DFT results

At the PET-OMat-S (machine-learned potential) level, VMoSi2 (Cmmm) (remark: without LO-TO splitting) shows a top zone-centre optical mode of 404 cm^-1.
According to DFT (PBEsol), AlCo2Ti (P4/mmm) has an E_form of -0.57 eV atom⁻¹. Measurements on AlCo2Ti (Fm-3m) find a formation enthalpy of -220 kJ/mol (powder, 298 K, high-temperature direct synthesis calorimetry).
According to DFT (LDA), a two-dimensional structure of TiSSe (on the lattice of HfSSe) has a lowest optical phonon frequency at Γ (imaginary shown as negative) of 63.82 cm^-1.
According to DFT (PBE), B1 rubidium bromide has a mean electronic dielectric constant ε∞ of 2.459, an isotropically averaged refractive index n(λ → ∞) of 1.568 and a Δn (ne − no) of 0.000. In the lab, it shows an electronic permittivity of 2.3 (square of refractive index) and a refractive index of 1.532 (at 2000 nm).
At the vdW-DF-C09 level, w-boron nitride (P63mc) shows an E_form of -1.66 eV atom⁻¹. As measured, it has a formation enthalpy of -263.2 kJ/mol (powder, 298.15 K, fluorine bomb calorimetry).
According to DFT (PBEsol), B2 TiCo (Pm-3m) has a density of states within about 0.2 eV of the Fermi energy of 1.045 states/eV per atom, an average Fermi velocity of 3.250 10⁵ m/s and a highest spin magnetic moment among all atomic sites of 0.844 Bohr magnetons.
According to DFT (r2SCAN), VRuBi2O6 (P4/mmm) (remark: doubtful) has an average volume per atom of 12.0 A^3/atom.
According to MACE-MPA-0 (machine-learned potential), Li2YBaO5 (P4/mmm) (remark: doubtful: it relaxed to a cell whose proportions differ from the given one's by over 8%; without LO-TO splitting) has a top zone-centre optical mode of 506 cm^-1.
According to DFT (PBE), AgNiSi4 (P4/mmm) (-2% biaxial strain in the (001) plane) has a density of states within about 0.2 eV of the Fermi energy of 0.382 states/eV per atom.
According to DFT (PBEsol), AlInP2 (P-4m2) has an average volume per atom of 22.7 A^3/atom.
According to HSE06@PBE, KAg2PS4 (I-42m) (at 4 GPa) has a computed electronic band gap of 2.18 eV. Experimentally, KAg2PS4 (I-42m) at ambient pressure has a band gap of 2.92 eV (powder, optical absorption edge).
According to PET-OMat-S (machine-learned potential), NiLa2O4 (Fmmm) (-2.4% biaxial strain in the (110) plane) has an average volume per atom of 13.4 A^3/atom. In experiments on unstrained NiLa2O4 (Cmce), the volume is 13.46 Å³/atom (diffraction).